First-principles data

Formula & Space group & System & Method & Remark & Result & observed \\
\hline
gahnite (zinc aluminate) & - & neutral Zn antisite on the Al site, 28-atom host supercell & DFT (LDA) & doubtful: the moment doesn't fit the electron count, so bands are partly filled on this k-mesh & net spin magnetisation per cell 0.813 μB; highest spin magnetic moment among all atomic sites 0.109 μB & - \\
As1 Be1 Ge1 P1 & Pm & neutral P vacancy (next to 3 Be and 1 Ge), 32-atom host supercell & rSCAN & - & electronic density of states near the Fermi level (within about 0.4 eV) 0.115 states/eV per atom & - \\
RbCu4S3 & P4/mmm & neutral Cu interstitial, 32-atom cell & DFT (LDA) & doubtful & electronic density of states near the Fermi level (within about 0.4 eV) 0.355 states/eV per atom & - \\
YCI & C2/m & sheet, 1 layer & PBE+D3(BJ) & - & cleavage energy Ecl 0.28 J/m2 & - \\
Co1 Ge1 Ni1 Si1 & P2_1/m & - & PET-OMat-S (machine-learned potential) & - & E_f -0.37 eV/atom & - \\
Mo1 Se2 Te2 W1 & P-6m2 & neutral Se antisite on the W site, 24-atom host supercell & DFT (LDA) & - & computed energy of the lowest unoccupied state relative to the highest occupied state 0.000 eV & - \\
indium(III) phosphide & - & (110) face, 4.2 Å thick layer & DFT-PBE & doubtful: it includes the strain energy of another functional's geometry & specific surface energy 0.51 J/m2 & surface energy 0.86 J/m² ((110) face, fracture surface energy) \\
Ge1 Si3 Ti1 V1 & C2 & (100) face, 4.1 Å thick layer & DFT-PBEsol & - & specific surface energy 1.79 J/m2 & - \\
C1 Hf1 N1 Ta1 & R3m & neutral N vacancy, 28-atom supercell, referenced to the pure elements & MACE-MPA-0 (machine-learned potential) & - & formation enthalpy 2.70 eV & - \\
Ca2 In2 O5 & Ima2 & In-site Ge (4-fold site), substituted fraction x = 1/8 & DFT-PBEsol & - & computed max. energy gap near EF 0.888 eV; computed energy of the lowest unoccupied state relative to the highest occupied state 0.000 eV & - \\
Au1 Li1 Sn2 & P-3m1 & (10-10) face, 3.8 Å thick layer & DFT-r2SCAN & doubtful: it includes the strain energy of another functional's geometry & specific surface energy 0.56 J/m2 & - \\
gallium(III) nitride & - & (10-10) face, 11.2 Å thick layer & PBE0@PBE & - & computed Eg^dir 3.343 eV & bulk GaN (wurtzite, P63mc): band gap 3.4 eV (optical) \\